Computed values

At the PBE0@PBE level, GeSi3O8 in C2/m (+1.5% biaxial strain in the (100) plane) shows a computed lowest direct band-gap energy E_dir of 5.991 eV.

At the GW (G0W0@PBE) level, Mo4S4Se3Te in Pm shows a computed lowest direct band-gap energy E_dir of 1.462 eV.

According to PBE0@PBE, MgZnO2 in R-3m has a computed lowest direct band-gap energy E_dir of 5.251 eV. In experiments on MgZnO2 (alloy, P63mc), the band gap is 4.5 eV (film).

At the PBEsol level, strontium nitride chloride (Sr2NCl) in R-3m shows a computed lowest direct band-gap energy E_dir of 1.879 eV.

According to vdW-DF-cx, Mg8S5Se3 in P3m1 has a computed lowest direct band-gap energy E_dir of 2.846 eV.

According to r2SCAN0, Ga5InN6 in P3m1 has a computed lowest direct band-gap energy E_dir of 2.758 eV.

At the r²SCAN level, titanium orthosilicate (TiSiO4) in R-3m (at p = 8 GPa) shows a computed lowest direct band-gap energy E_dir of 3.793 eV.

At the r²SCAN level, scandium niobate (ScNbO4) in Cmmm shows a computed lowest direct band-gap energy E_dir of 2.631 eV. When ScNbO4 (monoclinic wolframite-type, P2/c) is measured, the band gap is 4.8 eV (powder, UV-vis diffuse reflectance).

According to LDA, K3NbO8 in I-42m has a computed lowest direct band-gap energy E_dir of 2.880 eV.

According to HSE06@PBE, Li2TaNbO6 in R-3 ((0001)-plane biaxial strain: +2%, cell clamped out of plane) has a computed lowest direct band-gap energy E_dir of 4.827 eV.

At the PBE level, scheelite-type NaO4I in I41/a (+1.5% biaxial strain in the (001) plane) shows a computed lowest direct band-gap energy E_dir of 1.931 eV.

At the WC level, cubic zirconia in Fm-3m shows a computed lowest direct band-gap energy E_dir of 3.759 eV. Experiment gives ZrO2 (monoclinic, P21/c) a smallest direct gap of 5.3 eV (electron energy loss spectroscopy).